Calculated properties

RbPt4Sn12 (Im-3), (301) face by r2SCAN -> surface energy 0.7 J/m2
HgIn2S4 thiospinel, temperature: 300, grain: 20, mass of: Hg, mass: 24.3 by Boltzmann equation in r²SCAN, with Hg's mass set to 24.3 -> share of the lattice thermal conductivity that is tunnelling between modes at 300 K by the Boltzmann equation in r2SCAN, with one element's mass changed 11.00 %, share of the heat-carrying phonons' scattering that is by four-phonon collisions at 300 K by the Boltzmann equation in r2SCAN, with one element's mass changed 13.0 %, free path beyond which half of the heat is carried at 300 K by the Boltzmann equation in r2SCAN, with one element's mass changed 98.5 nm, lattice thermal conductivity along a at 300 K by the Boltzmann equation in r2SCAN, with one element's mass changed 3.32 W/(m K), lattice thermal conductivity along b at 300 K by the Boltzmann equation in r2SCAN, with one element's mass changed 3.32 W/(m K), lattice thermal conductivity along c at 300 K by the Boltzmann equation in r2SCAN, with one element's mass changed 3.32 W/(m K)
Ti7TaN8 (Fm-3m) by the Boltzmann equation for a metal (r²SCAN, scaled by Ziman's formula, with PBEsol's spin-orbit correction) -> phonon-limited resistivity at 77 K by Ziman's formula in r2SCAN, with any correction for spin-orbit coupling 2.10 μΩ cm
Fe6Ge5 (C2/m) by r2SCAN -> largest atomic moment 2.51 μB, magnetisation 1.02 T, size of the spin polarisation at Fermi level 28 %, lead of parallel spins over the best other order 21 meV per magnetic atom
antifluorite Na2O by r²SCAN+U -> bulk modulus 53 GPa; vs measured: bulk modulus = 55.6 GPa (synchrotron powder X-ray diffraction in a diamond anvil cell)
KPb (I41/acd) by Boltzmann equation in r²SCAN -> share of the lattice thermal conductivity that is tunnelling between modes at 300 K by the Boltzmann equation in r2SCAN 33.39 %, ratio of the best direction's lattice thermal conductivity to the worst's at 300 K by the Boltzmann equation in r2SCAN 1.02, lattice thermal conductivity in its worst direction at 300 K by the Boltzmann equation in r2SCAN 0.33 W/(m K), mean width of the phonons, as a share of their frequency, at 300 K by the Boltzmann equation in r2SCAN 5.66 %, mean lattice thermal conductivity at 300 K by the Boltzmann equation in r2SCAN 0.34 W/(m K)
LaTlSn2 (P4/mmm) by r²SCAN+rVV10 -> volume 28 Å³/atom
Sc4SbTe3 (I4/mmm) by r²SCAN+rVV10 -> bulk modulus 70 GPa
MgIn2GeN4 (I-42m) by HSE06 -> computed least direct gap 1.98 eV
Na3Sr2TaO6 (C2/m) by PBE0 -> computed band gap 6.0 eV
CsErTe2 (R-3m) by full matrix elements in PBEsol, on HSE06's bands -> hole mobility from full matrix elements 32 cm²/(V s)
Ba3FeTa2O9 (P-3m1) by r2SCAN -> bulk modulus 149 GPa